Compound & Space group & Case & Theory & Remark & Result & lab value \\
\hline
zirconium digermanide(001) slab & Cmcm & - & DFT (PBEsol) & - & surface energy 1.36 J/m2 & - \\
ZnIn$_{2}$SeS$_{3}$ & P2/m & - & HSE06 hybrid DFT & - & calculated least direct gap 2.17 eV; calculated band gap with spin-orbit coupling 2.10 eV & - \\
G-phase Cr$_{6}$Ni$_{16}$Si$_{7}$ & - & - & r2SCAN meta-GGA & - & volume 11.6 Å³/atom & - \\
MnSi$_{2}$Se$_{4}$(0001) slab & R$\bar{3}$m & - & r2SCAN+rVV10 & - & work function 4.69 eV & - \\
HoY3Fe4Ge8O28 & P1 & - & r2SCAN+U & - & volume 12.4 Å³/atom & - \\
delafossite CuRhO2 & R-3m & - & r2SCAN meta-GGA & - & formation energy -0.81 eV/atom & - \\
Al$_{7}$ZrTi$_{8}$N$_{16}$ & P$\bar{1}$ & - & r2SCAN meta-GGA & - & shear modulus 196 GPa; Young's modulus 475 GPa & - \\
Mg$_{3}$Hg$_{2}$Se$_{5}$(001) slab & C2 & - & r2SCAN+rVV10 & - & surface energy 0.57 J/m2 & - \\
Ba$_{24}$MnSn$_{7}$O$_{40}$(100) slab & I$\bar{4}$ & - & r2SCAN meta-GGA & - & surface energy 0.76 J/m2 & - \\
BaCaV$_{2}$O$_{7}$ & Pnma & - & r2SCAN+U & - & volume 15.1 Å³/atom & - \\
ZrSnO4 & Cmmm & - & an optimally tuned hybrid (PBE-based, with a spin-orbit correction) & - & calculated excess of the least direct gap over the band gap, by the optimally tuned hybrid 0.00 eV & - \\
Ru2Ir & Cmcm & (021) surface & r2SCAN meta-GGA & - & surface energy 3.18 J/m2 & - \\
Nb$_{3}$AlC$_{2}$(10$\bar{1}$1) slab & P6$_{3}$/mmc & - & DFT-LDA & - & surface energy 2.68 J/m2 & - \\
hafnium titanate & P2$_{1}$2$_{1}$2 & neutral $\mathrm{Va_{O}}$ & r2SCAN meta-GGA & unsure & change of the net moment by a vacancy 0.00 μB & - \\
Fe$_{3}$Al$_{2}$Si & P$\bar{3}$m1 & - & r2SCAN meta-GGA & - & bulk modulus 117 GPa & - \\
Ba$_{2}$CdTe$_{3}$ & Pnma & neutral $\mathrm{Va_{Cd}}$, Cd-rich chemical potentials & r2SCAN+rVV10 & - & formation energy 2.28 eV & - \\
Mg2Si & Fm-3m & - & r2SCAN+rVV10 & - & calculated least direct gap 2.46 eV & smallest direct gap = 2.17 eV (roughly, at 77 K, by reflectivity) \\
chalcopyrite copper aluminum sulfide & - & - & HSE06 hybrid DFT & - & calculated band gap 3.15 eV & band gap = 3.5 eV (optical absorption and thermoreflectance) \\
LiTi$_{2}$Ir$_{3}$(10$\bar{1}$4) slab & P$\bar{3}$m1 & - & r2SCAN meta-GGA & - & work function 3.91 eV & - \\
tungsten tetraboride(10$\bar{1}$0) slab & P6$_{3}$/mmc & - & r2SCAN+rVV10 & - & surface energy 3.29 J/m2 & - \\
In$_{4}$GeSb$_{2}$Te & I$\bar{4}$2m & - & r2SCAN+rVV10 & - & elongation of the equilibrium shape 1.06; flatness of the equilibrium shape 1; share of the equilibrium shape on its main form of face 52 %; mean surface energy of the equilibrium shape 0.58 J/m²; formation energy of a 5 nm particle -0.049 eV per atom; sphericity of the equilibrium shape 0.94 & - \\
manganese hexafluorosilicate & R$\bar{3}$ & - & r2SCAN meta-GGA & - & largest atomic moment 4.28 μB; magnetisation 0.00 T; lead of parallel spins over the best other order -1 meV per magnetic atom & - \\
TiV7 & R-3m & - & r2SCAN meta-GGA & - & volume 14.1 Å³/atom & - \\
HgZn$_{3}$S$_{4}$(010) slab & Pmn2$_{1}$ & - & band alignment in G0W0 (on r2SCAN's bands) & - & ionisation energy by G0W0 7.08 eV; electron affinity by G0W0 at the most stable face 4.38 eV & - \\